At the r2SCAN level, rock-salt ZrN in Fm3̄m, cubic shows a cell volume per atom of 12.0 Å³/atom. In experiments on ZrN (Fm-3m), the volume is 11.99 Å³/atom (diffraction).

At the GFN1-xTB (tight binding) level, ordered MoSe₀.₂₅S₁.₇₅ in Cm, monoclinic ((001) plane strained biaxially by +2.25%) (remark: doubtful: it relaxed to a cell whose proportions differ from the given one's by over 8%) shows an electron band mass of 0.81 m0.

At the r2SCAN level, rock-salt HfN in Fm3̄m, cubic shows a c44 of 127.7 GPa, an isotropic Poisson ratio (VRH) of 0.254, a longitudinal wave velocity of the polycrystalline aggregate of 6.057 km s⁻¹, a polycrystalline transverse sound velocity of 3.479 km s⁻¹ and an elastic-constant Debye temperature TD of 508.4 K. As measured, HfN (Fm-3m) has a C44 of 150 GPa (295 K, neutron scattering), a Poisson's ratio of 0.25 (cubic) and a Debye temperature of 421 K (B1, calorimetric, computed per mole of metal atoms only, low-temperature specific heat).

At the PBEsol level, ordered Cd₀.₂Hg₀.₄Zn₀.₄Te in Imm2, orthorhombic shows a formation energy from the elements of -0.28 eV/atom.

According to PET-MAD-S 1.6 (machine-learned potential), Na₂AgBiSb₂ (sodium silver bismuth antimonide) in P4̄m2, tetragonal (remark: doubtful: it relaxed to a cell whose proportions differ from the given one's by over 8%) has a bulk modulus K of 24 GPa.

At the SCAN level, La₂Ru₆InSi₃ (lanthanum ruthenium indium silicide) in Pmm2, orthorhombic shows a DOS within ~0.4 eV of EF of 0.742 states/eV per atom.

At the optB86b-vdW level, 2H-WTe2 in P63/mmc shows a cell volume per atom of 25.4 Å³/atom.

At the mBJ level, HfO₂ (hafnium oxide) in P4₂/nmc, tetragonal ((001) plane strained biaxially by -1%) shows a theoretical band-gap energy of 6.35 eV. As measured, unstrained HfO2 (amorphous) has a band gap of 5.7 eV (electron energy loss spectroscopy).

According to SevenNet-0 (machine-learned potential), SnMgSeTe in Ima2, orthorhombic has a cell volume per atom of 29.1 Å³/atom.

According to PET-OMAD-S (machine-learned potential), BaSe₃ (barium selenide) in P4̄2₁m, tetragonal (+2.25% biaxial strain in (001), no Poisson relaxation) has a total energy per atom referenced to zero strain of 7.272 meV/atom and an average in-plane stress (σxx + σyy)/2 (tensile > 0) of 1.822 GPa.

According to PBEsol, ordered Hf₀.₅Zr₀.₅Se₂ in P4̄m2, tetragonal (remark: without LO-TO splitting) has a highest phonon wavenumber at q = 0 (without LO–TO splitting) of 231 cm-1.

According to PBE, Ni4SiGe3 in Pm (+2.4% biaxial strain in the (010) plane) has a lattice constant a of 5.483 Å, a b of 3.314 Å, a c lattice constant of 5.939 Å, a mass density of 7.396 g/cm3, a mean nearest-neighbor separation of 2.350 Å and a shortest Si–neighbor distance in the first coordination shell of 2.291 Å.

At the PET-OMat-S (machine-learned potential) level, PdSnTe₂S₂ in P2/m, monoclinic shows a cell volume per atom of 25.4 Å³/atom.

According to HSE06, ordered SrZr₀.₅Ti₀.₅O₃ in P4/mmm, tetragonal has a theoretical band-gap energy of 3.81 eV.

According to PBEsol, Ni₃PtSi₄ (nickel platinum silicide) in Pm, monoclinic has a cell volume per atom of 12.6 Å³/atom.

At the rev-vdW-DF2 level, SbBN₂ in Pmma, orthorhombic shows a mass density of 5.224 g/cm3, a mean nearest-neighbor separation of 1.617 Å, a lattice constant a of 6.159 Å, a b of 2.825 Å, a c lattice constant of 5.868 Å and an average Sb-site bond length (3 nearest neighbors) of 2.146 Å.

According to rigid-ion Morse (force field), ordered Mg₀.₅Zn₀.₅SnO₃ in R3, rhombohedral has a c44 of 47.20 GPa, an isotropic Poisson ratio (VRH) of 0.312, a longitudinal wave velocity of the polycrystalline aggregate of 6.159 km s⁻¹, a polycrystalline transverse sound velocity of 3.222 km s⁻¹ and an elastic-constant Debye temperature TD of 477.6 K.

According to PBEsol, an ultrathin sheet of ordered Mo₀.₂₅W₀.₇₅S₂ has a hole effective mass (harmonic mean over directions) of 0.447 m0.

At the MACE-MPA-0 (machine-learned potential) level, CdGa₂O₄ (cadmium gallium oxide) in R3m, rhombohedral shows a cell volume per atom of 12.5 Å³/atom.

At the HSE06@PBE level, LiCaP (lithium calcium phosphide) in P6̄2m, hexagonal (+2% biaxial strain in (0001), no Poisson relaxation) shows a theoretical direct gap Eg,dir of 2.371 eV.

At the SCAN level, SrRuO3 in I4/mcm shows a theoretical band-gap energy of 0.00 eV. In experiments on SrRuO3 (Pnma), the band gap is 0 eV (a metal, no gap).

At the PBEsol level, ordered GaP₀.₄As₀.₆ in R3m, rhombohedral shows a mass density of 4.877 g/cm3, a mean nearest-neighbor separation of 2.396 Å, a lattice constant a of 3.940 Å, a c lattice constant of 48.27 Å and an average Ga-site bond length (4 nearest neighbors) of 2.413 Å.

According to PBE, Ni₃Fe intermetallic in R3̄m, rhombohedral has a DOS within ~0.2 eV of EF of 1.215 states/eV per atom, a Fermi velocity averaged over the Fermi surface of 2.694 10⁵ m/s, a spin polarisation near the Fermi level of -70.27 %, a maximum local spin moment of 2.567 μB and an energy relative to the Pmmn phase of 60.63 meV/atom. When Ni3Fe (Pm-3m) is measured, the ordered moment is 2.75 μB (for Fe, neutron diffraction).

At the LDA level, Sb₃AsSe₃ in R3m, rhombohedral (+2.4% axial strain along [11̄00] at fixed cross-section) shows a total energy per atom referenced to zero strain of 1.345 meV/atom and a uniaxial stress (+ tensile, − compressive) of 0.676 GPa.

According to PBEsol, ZrSn₃O₈ (zirconium tin oxide) in P2, monoclinic has a formation energy from the elements of -2.19 eV/atom.

According to PBE, ordered Mg₀.₅Zn₀.₅O in R3m, rhombohedral ((0001) plane strained biaxially by -1.5%) (remark: without LO-TO splitting) has a highest phonon wavenumber at q = 0 (without LO–TO splitting) of 539 cm-1.

According to PBEsol, orthorhombic MgSiN₂ ((010) plane strained biaxially by +2.4%) has a theoretical direct gap Eg,dir of 4.120 eV. When MgSiN2 (Pna21) is measured, the smallest direct gap is 6.35 eV (film, optical transmittance).

At the LDA level, CdSnO₃ (cadmium tin oxide) in C2/m, monoclinic (+2% biaxial strain in (010), no Poisson relaxation) (remark: doubtful: the gap is so narrow that the bands may be inverted) shows a hole effective mass (harmonic mean over directions) of 2.741 m0.

At the PBEsol level, AlIn₆P₃Sb₄ in R3m, rhombohedral (at 1.5 GPa) shows a cell volume per atom of 28.9 Å³/atom.

At the PBE level, FePt₂Ni intermetallic in P4/mmm, tetragonal shows a cell volume per atom of 13.8 Å³/atom.

At the PBE+U level, Mn₅Cu₂Si₄O₁₄ in P1̄, triclinic shows a net magnetization of 0.20 Bohr magnetons per atom.

At the PET-OMat-S (machine-learned potential) level, W₂CrOsO₁₂ (tungsten chromium osmium oxide) in Imm2, orthorhombic shows a cell volume per atom of 13.9 Å³/atom.